Simulation summary

Li2ZrBr6 (P-31m) was studied in r2SCAN+rVV10, where its electron mass (in the ab plane) equals 2.8 m_e and its electron mass (along c) equals 10 m_e.

Within DFT-r2SCAN, VWMo6 (Cmmm) is found to have a permittivity at 633 nm (ε1) of -1.3 and a permittivity at 633 nm (ε2) of 28.

Y2ZrSe5 (Cmcm) was studied in r2SCAN+rVV10, where its electrons per atom (filled shells, Y 4d) equals 1.8, its electrons per atom (filled shells, Zr 4d) equals 2.6, its electrons per atom (filled shells, Se 4p) equals 4.7 and its band centre from the valence band top (filled shells, Se 4p) equals -2.31 eV.

Within r2SCAN+rVV10, Sr2CuGa (R3m, No. 160) is found to have a bulk modulus of 22 GPa.

AlCl3 (C2/m, No. 12) was studied in r2SCAN+rVV10, where its electrons per atom (filled shells, Al 3p) equals 1.5, its electrons per atom (filled shells, Cl 3p) equals 5.4 and its band centre from the valence band top (filled shells, Cl 3p) equals -1.79 eV.

Within DFT-r2SCAN, VFe6Al5 (C2/m, No. 12) is found to have an elastic constant (C44) of 133 GPa, an elastic constant (C55) of 94.5 GPa, an elastic constant (C66) of 117 GPa, an elastic constant (C15) of 17.0 GPa, an elastic constant (C25) of -1.6 GPa and an elastic constant (C35) of -29.5 GPa.

Ra2NiWO6 (Fm-3m, No. 225) was studied in r2SCAN+U, where its volume equals 13.8 Å³/atom.

Ni9ZnSi2 (P4/mmm, No. 123) was studied in DFT-r2SCAN, where its field gradient Vzz (Zn) equals 0.53 ×10²¹ V/m², its field gradient's asymmetry (Zn) equals 0.00, its quadrupole coupling size (Zn) equals 1.55 MHz, its highest NQR line (Zn) equals 0.465 MHz, its field gradient Vzz (Si) equals -0.16 ×10²¹ V/m² and its field gradient's asymmetry (Si) equals 0.00.

NaBa2Cu3O6 (Fmmm, No. 69) was studied in DFT-r2SCAN, where its volume equals 14.4 Å³/atom. In experiments on it, the volume is 14.46 Å³/atom (diffraction).

Within DFT-r2SCAN, Cu7Ag (P4/mmm, No. 123) is found to have a shear modulus of 50.1 GPa, a Young's modulus of 136 GPa, a Poisson ratio of 0.35, a density of 9.40 g/cm³, a hydrostatic bulk modulus of 153 GPa and a universal anisotropy index of 1.8.

Co2NiGe (I4/mmm, No. 139) was studied in DFT-r2SCAN, where its plasma frequency equals 6.10 eV, its rms Fermi velocity equals 4.73 ×10⁵ m/s, its resistivity times mean free path equals 7.72 ×10⁻¹⁶ Ω m², its lowest plasma frequency equals 5.99 eV, its highest plasma frequency equals 6.15 eV and its resistivity times mean free path along best axis equals 6.72 ×10⁻¹⁶ Ω m².

Ac(OH)S (P3m1) was studied in DFT-r2SCAN, where its volume equals 17.6 Å³/atom.

Hf3PdN (Cmcm, No. 63) was studied in DFT-r2SCAN, where its mean Bader basin volume (Hf) equals 15.0 Å³, its mean Bader basin volume (Pd) equals 25.0 Å³ and its mean Bader basin volume (N) equals 12.2 Å³.

Ge(TeO3)2 (P21/c, No. 14) was studied in DFT-r2SCAN, where its mean Bader basin volume (Ge) equals 5.9 Å³, its mean Bader basin volume (Te) equals 19.9 Å³ and its mean Bader basin volume (O) equals 15.3 Å³.

Within r2SCAN+rVV10, Ba2BiS3 (Immm, No. 71) is found to have an absorption of a small sphere in water (400 to 700 nm) of 8.2 μm²/μm³ and an absorption of a small sphere in water (700 to 1350 nm) of 11 μm²/μm³.

BaRh3Sn2 (P6/mmm) was studied in DFT-r2SCAN, where its volume equals 21.1 Å³/atom.

Mn2CuGe (P4/mmm, No. 123) was studied in DFT-r2SCAN, where its bulk modulus equals 101 GPa.

Within DFT-r2SCAN, Sm-type Y (R-3m) is found to have a states at the Fermi level per eV per atom of its element (Y 4d) of 0.68.

Within r2SCAN+rVV10, Cs2PbCe2Se6 (C2/m, No. 12) is found to have an electrons per atom (filled shells, Cs 5p) of 6.0, a band centre from the valence band top (filled shells, Cs 5p) of -8.03 eV, an electrons per atom (filled shells, Pb 6s) of 1.9, a band centre from the valence band top (filled shells, Pb 6s) of -6.41 eV, an electrons per atom (filled shells, Pb 6p) of 1.6 and an electrons per atom (filled shells, Ce 5d) of 2.1.

BaSb2S4 (P21/c, No. 14) was studied in DFT-HSE06, where its calculated least direct gap equals 2.31 eV and its calculated band gap with spin-orbit coupling equals 2.13 eV.

ScIr6Si4 (P-6m2, No. 187) was studied in DFT-r2SCAN, where its volume equals 14.4 Å³/atom.

Within DFT-r2SCAN, TaCuGaAl (Pmmm, No. 47) is found to have a permittivity at 633 nm (ε1) of 7.3 and a permittivity at 633 nm (ε2) of 17.

Ca2PuBr6 (R-3) was studied in r2SCAN+rVV10, where its electron mass (in the ab plane) equals 3.0 m_e and its electron mass (along c) equals 3.0 m_e.

Within r2SCAN+rVV10, ordered GeTe0.8Se0.2 (I4/mmm, No. 139) is found to have an elastic constant (C11) of 114 GPa, an elastic constant (C12) of 47.0 GPa, an elastic constant (C13) of -1.9 GPa, an elastic constant (C33) of 170 GPa, an elastic constant (C44) of 26.4 GPa and an elastic constant (C66) of 86.4 GPa.